Computed values

At the r2SCAN+rVV10 level, AuSbTe3 in P-3m1 shows a magnetic moment of 0.00 Bohr magnetons per atom. According to r²SCAN, ScGa3O6 in Pna21 has a density of 5.41 g/cm³, an energy relative to competing phases of 23 meV/atom and an atomisation energy per atom of 5.47 eV atom⁻¹. At the r2SCANh level, MgZnS2 in P41212 shows a formation energy of -1.31 eV atom⁻¹. At the HSE06 level, α-Sr2VO4 shows a volume per atom of 13.2 Å³ per atom. Experimentally, it has a volume of 13.22 Å³/atom (diffraction).